First-principles data

At the rMS-RPBEl level, CuMnO₂ [I4₁22] shows a DOS near EF (about ±0.4 eV) of 0.457 states/eV per atom, a spin polarisation near the Fermi level of -64.43 % and a maximum local spin moment of 3.403 μ_B. As measured, CuMnO2 (triclinic low-temperature crednerite (C-1 setting), P-1) has an ordered moment of 3.03 μB (for Mn, 4 K, neutron powder diffraction).